| formula | symmetry | system | method | remark | result | observed |
|---|---|---|---|---|---|---|
| Hf3ZrSe5Te3 | Pm | neutral Te vacancy (site 2 of 3), 24-atom cell | PBE+D3(BJ) | - | mean outward NN displacement Δr around the defect 0.029 angstrom; maximum host-atom displacement Δr_max 0.050 angstrom | - |
| lanthanum tantalum oxide LaTaO4 | P2/c | - | LDA | - | average bond length from La to its 8 closest atoms 2.468 angstrom | - |
| CsCl-type CdSr | - | Ca incorporated on the Sr sublattice, substitution level 1/16 | PBEsol | - | average DOS within approximately ±0.4 eV of the Fermi level 0.710 states/eV per atom | - |
| ZrTe | P-6m2 | (11-20) surface, 15.2 Å film | revPBE | - | average DOS within approximately ±0.2 eV of the Fermi level 0.486 states/eV per atom | - |
| thortveitite-type Mg2P2O7 | - | (110) facet, d_slab = 15.0 Å | PBEsol | - | electron affinity 2.32 eV | - |
| CoNi3Si8 | Pmmm | - | LAK | - | average DOS within approximately ±0.4 eV of the Fermi level 0.142 states/eV per atom | - |
| GaAlNP | P3m1 | neutral P interstitial, under +0.8% of biaxial strain in the (0001) plane, 32-atom cell | PBE | doubtful: the moment doesn't fit the electron count, so bands are partly filled on this k-mesh | total spin moment ms of the cell 0.859 μB; maximum site-projected spin moment 0.072 μB | - |
| GeSi5 | C2/m | - | PET-OMAD-S (machine-learned potential) | - | formation energy from the elements 0.01 eV/atom | - |
| manganese iron gallium arsenide MnFeGaAs | P2_1 | (001) facet, d_slab = 4.7 Å | PBEsol | - | work function Φ 4.52 eV | - |
| GaInSSe | P3m1 | nanosheet, N = 2 layers | LDA | doubtful | ionisation energy 6.23 eV | - |
| gallium aluminum oxide GaAlO3 | R3c | - | PBEsol | - | theoretical E_gap 3.55 eV | GaAlO3 (alloy, R-3c): band gap 6.45 eV (film, XPS energy-loss onset) |
| Nb2MnSi6 | C222 | - | MACE-MPA-0 (machine-learned potential) | - | mean atomic volume 13.8 Å³/atom | - |